Hf2Ni3V (space group R-3m, #166) by PET-OMat-S (machine-learned potential) => volume 14.4 Å³/atom
CoGe2NiSi2 (space group R3m, #160), P = 7.5 GPa by GGA-PBEsol => volume 13.1 Å³/atom
Hg3Zn2Te5 (space group Cm) by GGA-PBEsol => volume 31.7 Å³/atom
Cr4SbP7 (space group P1), at 5 GPa by MACE-MPA-0 (machine-learned potential) => volume 13.2 Å³/atom
Na2Se5 (space group C2/m, #12) by GGA-PBEsol => volume 24.2 Å³/atom
B2Ba2MgO6 (space group R-3m, #166) by WC => volume 12.3 Å³/atom [lab value: volume = 12.38 Å³/atom (diffraction)]
CdPb6Se8Sn (space group P2/m, #10), -1.5% [100] uniaxial strain by BEEF-vdW => volume 29.7 Å³/atom
Cl4Ta (space group C2/m, #12) by r2SCAN+rVV10 => volume 24.1 Å³/atom [lab value: volume = 24.57 Å³/atom (diffraction)]